First-principles data

compound; symmetry; system; functional; computed band gap [eV]; lab value
Au2Cu3In; P-6m2; -; HSE; 0.00; -
Ga4PAsSb2; Pmm2; -; HISS; 1.33; -
strontium orthogermanate (Sr2GeO4); I4/mmm; +0.5% biaxial strain in the (001) plane; HSE; 4.49; -
TaMo; Cmmm; -; GGA-PBEsol; 0.00; -
ordered SnS1.5Te0.5; Pm; on the lattice of W2S3Te; HSE06+D3(BJ); 0.00; -
SrSnO3; Cmcm; on the lattice of CaSnO3; HSE; 4.78; unstrained SrSnO3 (perovskite, Pnma): optical gap = 4.06 eV
Ag3PS4; Pmn21; -; GGA-PBEsol; 0.98; band gap = 2.43 eV (powder, diffuse reflectance)
purple plague (AuAl2); Fm-3m; -1.5% biaxial strain in the (111) plane, other dimensions held; HSE; 0.00; unstrained AuAl2 (Fm-3m): band gap = 0 eV (a metal, no gap)